DFT results

We ran r2SCAN+rVV10 on orthorhombic La3Ir2C2Br2 (Immm) and found that its mean atomic volume is 22 Å³/atom.

As measured, NaPt3B (P6/mmm) has a volume of 14.67 Å³/atom (diffraction). When hexagonal NaPt3B (P6/mmm) is calculated with DFT-r2SCAN, the mean atomic volume is 15 Å³/atom.

We ran DFT-r2SCAN on orthorhombic K2Au3 (Immm) and found that its transport spin polarization (negative if minority spins dominate) is 0.0 %, its lowest Drude plasma frequency in any crystal direction is 2.45 eV, its largest principal plasma frequency is 5.00 eV, its resistivity–MFP product is 27.5 10⁻¹⁶ Ω m², its resistivity times electron mean free path along the axis where the product is smallest is 21.2 10⁻¹⁶ Ω m² and its ρ × λ (worst-case axis) is 59.9 10⁻¹⁶ Ω m².

When MgAl2 (I41/amd) is calculated with DFT-r2SCAN, the spectral bandwidth of optical hyperbolicity is 0.00 eV, the C*_ab is 1, the L* is 95, the a* (redness/greenness) is -1, the color coordinate b* is -1 and the lowest of the three principal plasma energies is 8.48 eV.

When rhombohedral Rb2C6H (R-3m) is calculated with DFT-PBE, the theoretical band gap E_g is 0.0 eV.

When Li3YSb2 (P-3m1) is calculated with DFT-HSE06, the ΔE_f is -1.0 eV/atom.

When orthorhombic RbAuTe (Pmma) is calculated with DFT-r2SCAN, the static relative permittivity is 9.

When CrSeI (P42/mmc) (transition: Curie) is calculated with r2SCAN fit to orders, the θ_CW (fit to energies of magnetic configurations) is 352 K, the magnon bandwidth from energy mapping is 95 meV and the spin wave stiffness coefficient from exchange constants fitted to spin configurations is 80 meV Å².